YPd [Cmcm]
functional: HSEsol
theoretical band gap: 0.00 eV

TiSiC2 [P3m1], 12 GPa
functional: DFT-r2SCAN
theoretical band gap: 1.18 eV

SrBa2P2O6 [C2/m]
functional: DFT-r2SCAN
theoretical band gap: 0.23 eV

MoTiGe2Si2 [Amm2], [001] axis strained uniaxially by -1%
functional: DFT-HSE06
theoretical band gap: 0.00 eV

TaGaSe4 [P2/c]
functional: DFT-HSE06
theoretical band gap: 0.83 eV

ZnCo4 [I4/m], 12 GPa
functional: DFT-PBEsol
theoretical band gap: 0.00 eV

CuLa [R-3m], with the lattice vectors of SrCu
functional: DFT-r2SCAN
theoretical band gap: 0.00 eV

CoIrZrMg [F-43m], -1.5% (110) biaxial strain
functional: TPSS
theoretical band gap: 0.00 eV

anatase-type ZrO2 [I41/amd], at 8 GPa
functional: DD-RSH-CAM
theoretical band gap: 7.00 eV
experimental value: ZrO2 (phase not stated) at ambient pressure: band gap 5.8 eV

ordered Ge0.5Si0.5O2 [I41md]
functional: DFT-HSE06
theoretical band gap: 5.29 eV

AlIn2Ti3 [P4/mmm]
functional: DFT-HSE06
theoretical band gap: 0.00 eV

GaS [R-3m], +1.12% shear strain between [1-100] and [0001]
functional: rev-vdW-DF2
theoretical band gap: 1.31 eV
experimental value: GaS (3-layer polytype, R-3m): band gap 2.55 eV (film, room-temperature photoluminescence)

Zn3HgCd2S6 [P3m1], +1% (10-10) biaxial strain
functional: WC
theoretical band gap: 0.66 eV

1T-PtS2
functional: r2SCAN+D3(BJ)
theoretical band gap: 0.76 eV
experimental value: band gap 0.95 eV

CsAlTe2 [Ama2]
functional: RS-DDH
theoretical band gap: 3.58 eV

Sc2Sr2Si2O [I4/mmm], with the lattice vectors of Ca2Sc2Si2O
functional: LAK
theoretical band gap: 0.00 eV

NaScTe2 [R3m], with the lattice vectors of ScAgTe2
functional: B1WC
theoretical band gap: 1.88 eV
experimental value: unstrained NaScTe2 (R-3m): band gap 1.2 eV (powder, optical absorption)

ZnSn2Mg3O6 [Pm]
functional: DFT-HSE06
theoretical band gap: 2.81 eV

ordered BeS0.2Te0.8 [Imm2]
functional: HSE12s
theoretical band gap: 2.28 eV

In2C3N6 [C2/m], [100] axis strained uniaxially by +1.5%
functional: GW (G₀W₀@r2SCAN)
theoretical band gap: 2.70 eV

YRuO3 [Pnma], +2.4% biaxial strain in the (010) plane, other dimensions held
functional: DFT-HSE06
remark: doubtful
theoretical band gap: 1.51 eV
experimental value: unstrained YRuO3 (Pnma): band gap 0.07 eV (temperature dependence of resistivity)

Re3WS6Te2 [P3m1]
functional: DFT-HSE06
theoretical band gap: 0.00 eV

W2Al [I4/mcm]
functional: DFT-r2SCAN
theoretical band gap: 0.00 eV

Al2In3N2P3 [R3m], [1-100] axis strained uniaxially by +2.4%
functional: optB86b-vdW
theoretical band gap: 0.00 eV

ordered AlSb0.6As0.4 [Cm], +0.75% (001) biaxial strain
functional: HSEsol
theoretical band gap: 1.62 eV

Ga2Ca2Se5 [P-3m1], with the lattice vectors of Ca2Al2Se5
functional: evGW@r2SCAN
theoretical band gap: 1.66 eV

Zn5Se3STe [Cm]
functional: DD-r2SCANH
theoretical band gap: 2.45 eV

Ta2W2CN3 [Pm]
functional: DFT-HSE06
theoretical band gap: 0.00 eV

Y3As2Bi [P-3m1]
functional: rMS-RPBEl
theoretical band gap: 0.00 eV

zincblende BiIn
functional: HISS
theoretical band gap: 0.00 eV

Mg2BaO3 [Immm]
functional: DD-r2SCANH
theoretical band gap: 6.05 eV

K4CdAsP [R3m]
functional: LDA (VWN)
theoretical band gap: 0.64 eV